Calculated properties

compound; symmetry; case; theory; remark; result; expt.
orthorhombic NiSi; Pnma; -1.2% uniaxial strain along [001]; GGA-PBE; -; average volume per atom 12.2 A^3/atom; unstrained NiSi (Pnma): volume 12.09 Å³/atom (diffraction)
Mg₃Cu₅; C222; -; PET-MAD-S 1.6 (machine-learned potential); -; average volume per atom 14.0 A^3/atom; -
MoSiC2; P63mc; -; GGA-PBEsol; -; "a-axis length 3.088 Å; unit cell dimension c 11.12 Å; ρ 5.351 g/cc; ⟨d_NN⟩ 1.928 Å; d_min(C–first shell) 1.873 Å; maximum first-shell bond length around carbon 2.094 Å"; -
ordered Mg₀.₆Zn₀.₄O; R-3m; -; SevenNet-l3i5 (machine-learned potential); without LO-TO splitting; highest Γ-point phonon frequency 603 cm⁻¹; -
YAlN2; R-3m; -; GGA-PBE; -; "single-crystal elastic constant C13 86.54 GPa; single-crystal elastic constant C33 403.9 GPa; single-crystal elastic constant C44 97.55 GPa; ν_H 0.298; longitudinal sound velocity v_l (polycrystalline) 7.644 km s⁻¹; transverse acoustic velocity v_T in polycrystalline form 4.101 km s⁻¹"; -
Ta₂Nb₄C₃; P-3m1; -1.5% uniaxial strain along [1-100]; rev-vdW-DF2; -; calculated bandgap energy 0.00 eV; -
ordered Sn₀.₅Ge₀.₂₅Si₀.₂₅; Pmm2; -; PET-MAD-S 1.6 (machine-learned potential); -; K_0 54 GPa; -
Zr6CN3; R3; -4.5% biaxial strain in the (0001) plane; r2SCAN meta-GGA; -; "density of states within about 0.2 eV of the Fermi energy 0.609 states/eV per atom; E_strain 81.90 meV atom⁻¹; mean in-plane stress (negative in compression) -20.37 GPa"; -